Calculated properties

In the lab, AgF2 (Pbca) shows a volume of 13.80 Å³/atom (diffraction). We ran LDA on α-AgF2 in Pbca and found that its volume is 13.0 Å³ per atom.

As measured, Si (Fd-3m) has a volume of 20.02 Å³/atom (298 K, diffraction). We ran PBE on diamond cubic Si in Fd-3m and found that its volume is 20.4 Å³ per atom.

When Cd2 Hg1 S3 in P3m1 is calculated with Stillinger-Weber (force field), the volume is 24.9 Å³ per atom.

Experiment gives AlAs (F-43m) a volume of 22.67 Å³/atom (diffraction). When rock-salt AlAs in Fm-3m is calculated with PBE, the volume is 18.7 Å³ per atom.

When As1 Cl1 Ge2 S2 Sn2 in Pm is calculated with rev-vdW-DF2, the volume is 24.3 Å³ per atom.

When Cl6 Cs1 Rb1 Sc1 Tl1 in F-43m is calculated with LDA, the volume is 30.6 Å³ per atom.

We ran SevenNet-l3i5 (machine-learned potential) on Ge2 Hf1 O8 Sn1 in P-1 and found that its volume is 11.2 Å³ per atom.

When Br1 Cl1 Cu2 in P-4m2 is calculated with GFN1-xTB (tight binding), the volume is 22.6 Å³ per atom.

We ran rVV10 on Se1 Te1 W1 in P-3m1 and found that its volume is 23.9 Å³ per atom.

We ran PBE on Nb1 Re2 Sc1 Ta2 in Cm and found that its volume is 18.2 Å³ per atom.

We ran PBEsol on C1 Mo2 Si1 in Pmn21 and found that its volume is 12.6 Å³ per atom.

We ran PET-OMat-S (machine-learned potential) on Al3P2Sb in I-4m2 and found that its volume is 23.7 Å³ per atom.

When Al2 As2 Cs2 O7 in Imm2 is calculated with MACE-MPA-0 (machine-learned potential), the volume is 19.6 Å³ per atom.

We ran EAM (force field) on Mo5 Ta1 in P4/mmm and found that its volume is 15.9 Å³ per atom.

When Hf2ZrW3N6 in P3 is calculated with MACE-MPA-0 (machine-learned potential), the volume is 11.6 Å³ per atom.

As measured, Al2 O5 Si1 (P-1) has a volume of 9.19 Å³/atom (diffraction). When Al2 O5 Si1 in Cmcm is calculated with LDA, the volume is 9.1 Å³ per atom.